- ordered CdSe0.5Te0.5 (P-4m2): DFT (PBEsol) cell volume per atom 31.1 Å^3/atom
- epsilon-TiH2 (I4/mmm), pressure: 7.5 GPa: DFT (PBEsol) cell volume per atom 6.6 Å^3/atom [measured: TiH2 (I4/mmm) at ambient pressure: volume = 7.25 Å³/atom (diffraction)]
- cubic AlP, +2.4% axial strain along [001] at fixed cross-section: DFT (PBEsol) electron effective mass 0.33 m0
- Mg2SrN2 (P-3m1): B3LYP theoretical lowest direct band-gap energy E_dir 3.545 eV